crystal & space group & functional & C$_{33}$ [GPa] & C$_{44}$ [GPa] & C$_{66}$ [GPa] & observed \\
\hline
scheelite-type CaMoO4 & I41/a & LAK & 136 & 39.8 & 50.1 & C33 = 126.5 GPa (tetragonal, single crystal, 298 K), C44 = 36.9 GPa (tetragonal 4/m, single crystal), C66 = 45.1 GPa (tetragonal, single crystal, 298 K) \\
rock salt rubidium iodide & Fm-3m & rev-vdW-DF2 & 31.0 & 2.7 & 2.7 & C44 = 2.9 GPa (rocksalt, low-temperature limit) \\
LuNi$_2$B$_2$C (lutetium nickel borocarbide) & I4/mmm & revPBE & 300 & 54.4 & 133 & C33 = 306.8 GPa (77 K, ultrasonic phase method), C44 = 59.7 GPa (77 K, ultrasonic phase method), C66 = 157.1 GPa (77 K, ultrasonic phase method) \\
filled skutterudite PrRu4P12 & - & revPBE & 285 & 101 & 101 & - \\
orthorhombic lanthanum gallate & Pnma & revTPSS & 312 & 94.3 & 86.3 & - \\
corundum-type vanadium sesquioxide & R-3c & vdW-DF2 & 308 & 109 & 80.3 & C33 = 316 GPa (high-temperature metallic phase, 298 K), C44 = 80 GPa (high-temperature metallic phase, 273 K) \\
sperrylite (platinum diarsenide) & - & OFR2 & 320 & 77.5 & 77.5 & - \\
hexagonal close-packed technetium & - & rVV10 & 525 & 120 & 122 & - \\
rock salt lanthanum monotelluride & Fm-3m & B3LYP & 127 & 8.2 & 8.2 & - \\
Be & P63/mmc & BEEF-vdW & 410 & 167 & 137 & C33 = 336.4 GPa (single crystal, 298 K, adiabatic), C44 = 162.5 GPa (hcp, single crystal, 298 K), C66 = 132.8 GPa (hexagonal, single crystal, 298 K) \\
gamma'-MoC & P63/mmc & vdW-DF-cx & 494 & 182 & 180 & - \\
ZnBi$_2$B$_2$O$_7$ & No. 32 & PBE0 & 177 & 57.5 & 49.8 & - \\